DFT results

| Compound | Symmetry | System | Theory | Remark | Result | measured |
|---|---|---|---|---|---|---|
| HfMoCo4 | F-43m, No. 216 | - | GGA-PBEsol | - | average DOS within approximately ±0.2 eV of the Fermi level 1.621 states/eV per atom; shear modulus (VRH average) 116.5 GPa; Hill-averaged Young's modulus 303.0 GPa; single-crystal elastic constant C11 380.5 GPa; single-crystal elastic constant C12 189.6 GPa; single-crystal elastic constant C44 133.1 GPa | - |
| In3GaAl3As7 | R3m, No. 160 | - | r²SCAN | - | E_form -0.48 eV/atom | - |
| Mn2IrIn | F-43m | - | PBEsol+DMFT | not the ground state | largest long-lived d-shell local moment in the paramagnetic state 3.815 Bohr magnetons; max. instantaneous d moment 3.936 Bohr magnetons | - |
| PdSi | P4/nmm, No. 129 | - | GGA-PBEsol | without LO-TO splitting | highest-frequency Γ mode without LO–TO splitting 360 cm^-1 | - |
| Ca4La4IrRu | I4/mmm, No. 139 | -0.5% biaxial strain parallel to (001) | GGA-PBEsol | - | min. optical phonon freq. at Γ (imag. as negative) -31.39 cm^-1 | - |
| ZnSe | Cmc2_1, No. 36 | - | GGA-PBEsol | - | atomic volume 22.4 Å^3/atom | ZnSe (F-43m): volume = 22.76 Å³/atom (diffraction) |
| IrRhPt10 | I4/mmm | - | optB86b-vdW | - | atomic volume 15.2 Å^3/atom | - |
| Ca3BAsO3 | P6_3/mmc, No. 194 | - | r²SCAN | - | effective mass of electrons 0.29 m_0 | - |